formula & space group & case & method & result & experiment \\
\hline
monoclinic Zn$_3$Cd$_2$MgO$_6$ & #8 & under biaxial strain of +2.4% in the (100) plane & DFT-PBEsol & hole mass (harmonic mean over directions) 0.420 m_e; energy relative to the unstrained cell 6.026 meV/atom; mean in-plane stress, positive in tension 3.168 GPa & - \\
LaLuSc2O6 & Pm & - & SevenNet-0+D3(BJ) (machine-learned potential) & volume 12.8 Å³ per atom & - \\
orthorhombic AlCuCoPt & #47 & pressure: 9 GPa & DFT-PBEsol & net magnetic moment 0.19 μB per atom & - \\
tetragonal PdFeB$_2$ & #119 & - & SCAN & calculated band gap 0.00 eV & - \\
rhombohedral ordered Sc$_{0.5}$In$_{0.5}$N & #166 & pressure: 6 GPa & SevenNet-l3i5 (machine-learned potential) & volume 11.9 Å³ per atom & - \\
trigonal Sn$_2$TaS$_4$Se$_2$ & #156 & keeping the VSn$_2$S$_4$Se$_2$ lattice & PBE+D3(BJ) & density of states within about 0.2 eV of the Fermi level 0.252 states/eV per atom & - \\
hexagonal ReZrS$_4$ & #187 & keeping the MoReS$_4$ lattice & DFT-PBE & density of states within about 0.2 eV of the Fermi level 0.831 states/eV per atom & - \\
rhombohedral CrKSe$_2$ & #166 & under biaxial strain of +0.5% in the (0001) plane & PW91 & net magnetic moment 0.75 μB per atom & unstrained CrKSe2 (R-3m): saturation moment per atom = 0.6825 μB (in a saturating field, 2 K, vibrating-sample magnetometry) \\